| Formula | Space group | Case | expt. | Theory | Remark | Result |
|---|---|---|---|---|---|---|
| IrCu$_{4}$Ag | P3m1, no. 156 | +2% uniaxial strain along [11-20] | - | HISS | - | theoretical VBM–CBM gap 0.00 eV |
| lead(II) sulfide (PbS) | Cmcm, no. 63 | at 6 GPa | - | rev-vdW-DF2 | doubtful | imaginary refractive index (589 nm) 1.646 |
| ZrTiPt$_{2}$Si$_{2}$ | R3m, no. 160 | - | - | HSEsol | - | theoretical VBM–CBM gap 1.85 eV |
| Ga$_{2}$AlB$_{2}$P$_{5}$ | R3m, no. 160 | - | - | GGA-PBEsol | - | m$_{h}$* (harmonic average over directions) 0.309 m_0 |
| plutonium (Pu) | Fddd, no. 70 | +3.6% biaxial strain in the (010) plane | unstrained Pu (P21/m): volume 20.03 Å³/atom (diffraction) | r²SCAN | - | average volume per atom 17.9 Å3/atom |
| La$_{2}$AlInO$_{6}$ | R$\bar{3}$, no. 148 | - | - | vdW-DF-cx | - | average volume per atom 12.5 Å3/atom |
| AlB$_{4}$NP$_{4}$ | R3m, no. 160 | - | - | HISS | - | average volume per atom 11.8 Å3/atom |
| Rb$_{2}$VBr$_{5}$ | I4mm, no. 107 | -1.6% uniaxial strain along [001] | - | HSE | - | net spin moment 0.25 μ_B/atom |
| C52H46O4 | P-1 | at 2 GPa | C52H46O4 (P-1) at ambient pressure: volume 9.51 Å³/atom (100 K, diffraction) | r2SCAN+D3(BJ) | doubtful: the cell isn't fully relaxed | average volume per atom 8.1 Å3/atom |
| W$_{2}$Se$_{3}$Te | P$\bar{6}$m2, no. 187 | - | - | GGA-PBEsol | doubtful | m$_{h}$* (harmonic average over directions) 0.694 m_0 |
| lead(II) telluride (PbTe) | P6$_{3}$/mmc, no. 194 | -2% uniaxial strain along [0001] | unstrained PbTe (Fm-3m): volume 33.36 Å³/atom (120 K, diffraction) | LDA | - | average volume per atom 33.4 Å3/atom |
| NbGaF$_{3}$ | Pm$\bar{3}$m, no. 221 | - | - | PET-MAD-S 1.6 (machine-learned potential) | without LO-TO splitting | top zone-centre optical mode 493 1/cm |